First-principles data

We ran r2SCAN on orthorhombic MnNiGe (space group Pnma) and found that its highest magnetic moment on any atom is 3.53 Bohr magnetons, its μ0M is 0.98 T and its magnitude of the spin polarisation P at the Fermi energy is 3 %.
We ran PBE on Lu7Pt2Sb2 (space group Imm2) and found that its magnetization M is 0.00 Bohr magnetons per atom.
When BaNiP2 (space group Cmcm) is calculated with r2SCAN, the formation enthalpy is -0.75 eV/atom.
When scheelite-type CaZnF4 is calculated with HSE06, the theoretical electronic band gap is 7.84 eV.
We ran r2SCAN+rVV10 on LiMn2ScSe4 (space group P21/c) and found that its max. AM spin splitting is 0.36 eV, its avg. altermagnetic splitting ΔE_avg is 0.056 eV and its energy of the lowest non-altermagnetic order relative to the lowest altermagnetic order is 4.3 meV per magnetic atom.
When MgOs2O6 (space group P42/mnm) is calculated with r2SCAN, the highest magnetic moment on any atom is 1.03 Bohr magnetons, the μ0M is 0.00 T and the FM stabilisation energy against the most favourable competing order is -145 meV per magnetic atom.
We ran r2SCAN on Co3Si (space group Fm-3m) and found that its mass density is 7.99 g cm⁻³, its energy above the lowest-energy combination of other phases is -1 meV atom⁻¹, its crystal binding energy relative to isolated atoms is 4.95 eV/atom and its Fermi-level density of states is 0.70 per eV per atom.
When InNbO4 (space group P2/c) is calculated with G0W0 from r2SCAN, the lowest direct Eg^QP (G0W0 from r2SCAN) is 5.17 eV and the minimum direct gap minus fundamental gap from G0W0 on top of r2SCAN is 0.11 eV.
We ran HSE06 on TlBiO2 (space group P-4) and found that its theoretical electronic band gap is 2.68 eV.
We ran rev-vdW-DF2 on MgGe5As2 (space group P-4m2) and found that its formation enthalpy is -0.11 eV/atom.
When Sr2Ga2B2O5(BO3)2 (space group P-1) is calculated with DD-r2SCANH with spin-orbit coupling, the theoretical electronic band gap is 8.01 eV.
We ran PBE on Sr2FeRuO6 (space group I4/m) and found that its cell volume per atom is 12.3 Å³ per atom.
We ran r2SCAN+U on Ca2Cr5O10 (space group P-1) and found that its mass density is 4.10 g cm⁻³.
When Hf2(CN2)N2 (space group P-3m1) is calculated with PBE, the cell volume per atom is 12.5 Å³ per atom.
We ran r2SCAN+rVV10 on Cs2KAgCl6 (space group Fm-3m) and found that its theoretical electronic band gap is 0.71 eV.
We ran r2SCAN on BaCuZnAs2 (space group Cccm) and found that its cell volume per atom is 21.9 Å³ per atom.
When RbY2H7 (space group Cmmm) is calculated with PBE, the cell volume per atom is 16.5 Å³ per atom.
When Re2MnB2 (space group P4/mbm) is calculated with PBE, the highest magnetic moment on any atom is 1.50 Bohr magnetons, the μ0M is 0.00 T, the magnitude of the spin polarisation P at the Fermi energy is 0.0 % and the FM stabilisation energy against the most favourable competing order is -31 meV per magnetic atom.
We ran r2SCAN on NbVS2 (space group Pnnm) and found that its mass density is 5.64 g cm⁻³, its energy above the lowest-energy combination of other phases is 164 meV atom⁻¹, its crystal binding energy relative to isolated atoms is 5.33 eV/atom and its Fermi-level density of states is 0.44 per eV per atom.
When Lu3InSe6 (space group Pm) is calculated with r2SCAN+rVV10, the cell volume per atom is 24.3 Å³ per atom.
When SrFeO4 (space group I41/a) is calculated with r2SCAN+U, the theoretical Eg (direct) is 1.72 eV.
When K3TaS4 (space group I-43m) (start: r²SCAN) is calculated with G0W0 from r2SCAN, the lowest direct Eg^QP (G0W0 from r2SCAN) is 4.45 eV and the minimum direct gap minus fundamental gap from G0W0 on top of r2SCAN is 0.00 eV.
When CsOH·2H2O (space group P4mm) (compare: structure) is calculated with PBEsol, the GGA-PBEsol atomic volume is 10.96 Å³ per atom and the formation energy calculated with the PBEsol functional is -1.247 eV/atom. Measurements on CsH5O3 (Pca21) find a volume of 11.31 Å³/atom (diffraction).
We ran r2SCAN on RbBF4 (space group I-42m) and found that its formation enthalpy is -3.23 eV/atom. In the lab, RbBF4 (Pnma) shows a formation enthalpy of -1880 kJ/mol.